Computed values

[GGA-PBEsol] ordered Mg0.5Zn0.5Se (space group P-4m2), +1.5% [100]/[001] shear strain: calculated band gap = 1.7 eV
[HSEsol] AuSn (space group I4/mmm): calculated band gap = 0.0 eV; vs experimental value: AuSn (B8_1, P63/mmc): band gap 0 eV (a metal, no gap)
[HSE] CaCo2Si2 (space group I4/mmm), biaxially strained by +2.4% in the (001) plane: calculated band gap = 0.0 eV
[DD-RSH-CAM] SrCoO6Br (space group P312), -1% uniaxial deformation along [0001]: calculated band gap = 4.7 eV
[r²SCAN] CaBe2P2 (space group P-3m1): calculated band gap = 1.0 eV
[evGW0@PBEsol] MgZnCd2Te4 (space group Cm), biaxially strained by -3% in the (010) plane: calculated band gap = 1.8 eV
[HSE] PbSnTeSe (space group P21/m), +2.4% [100]/[010] shear strain: calculated band gap = 0.5 eV
[DD-RSH-CAM] In4S2Te3Se (space group P1), biaxially strained by +1% in the (010) plane: calculated band gap = 2.2 eV
[HSE] Ti2Ru3Sn (space group P-3m1), in the unit cell of Sc2Ru3Sn: calculated band gap = 1.0 eV
[DD-r2SCANH] AlO (space group Imm2): calculated band gap = 3.9 eV
[LDA] Y3Sc2InN6 (space group C2/m), +1.2% uniaxial strain along [010]: calculated band gap = 0.5 eV
[TASK] CdSnSeTe (space group R-3m): calculated band gap = 0.0 eV
[r2SCANh] RbHS (space group Cmcm), in the unit cell of KHS: calculated band gap = 4.5 eV
[HSE] Rb2NaInF6 (space group I4/m), biaxially strained by +3.6% in the (110) plane: calculated band gap = 7.6 eV
[M11] LiO (space group P-62m): calculated band gap = 9.9 eV; vs experimental value: LiO (P63/mmc): optical gap 3.0 eV (powder, 295 K, UV/Vis diffuse reflectance)
[HSE] Pb4O2F2IBr (space group Cmm2): calculated band gap = 3.1 eV
[PBEsol0+SOC] fergusonite LuNbO4 (space group C2/c): calculated band gap = 6.0 eV
[GGA-PBEsol] ordered PtSi0.75Ge0.25 (space group Pm), under uniaxial strain of -3% in the [001] direction, other dimensions fixed: calculated band gap = 0.0 eV
[HSE] MoN2 (space group P-6m2), under 5 GPa: calculated band gap = 1.3 eV
[DD-r2SCANH] AlHfTaO6 (space group P42nm): calculated band gap = 5.3 eV
[HSE] Fr2Tl3InCl6 (space group Amm2): calculated band gap = 3.4 eV
[HSE] HfAl5 (space group Cmmm), -1% uniaxial deformation along [001]: calculated band gap = 0.0 eV
[HSE] ScPd5Si (space group P4/mmm): calculated band gap = 0.0 eV
[HSE] HgTlInSnI4 (space group Cm): calculated band gap = 2.1 eV
[r²SCAN] NaGeSb (space group P3m1): calculated band gap = 0.2 eV
[HISS] ScNbW4 (space group F-43m), in the unit cell of ScZrW4: calculated band gap = 0.0 eV
[HSE] Pb7S2SeTe4 (space group R3m): calculated band gap = 0.9 eV
[HSE03] HfNbAg (space group P4/nmm): calculated band gap = 0.0 eV
[HSE] CuHg2InTe4 (space group Cm): calculated band gap = 0.4 eV
[rSCAN] Cu2InAlSe4 (space group I-4), biaxially strained by +0.75% in the (001) plane: calculated band gap = 0.7 eV
[rMS-RPBEl] LiPdP (space group F-43m), in the unit cell of CuPdP: calculated band gap = 0.0 eV
[mBEEF] Ca2SnGeP4 (space group I-4): calculated band gap = 1.6 eV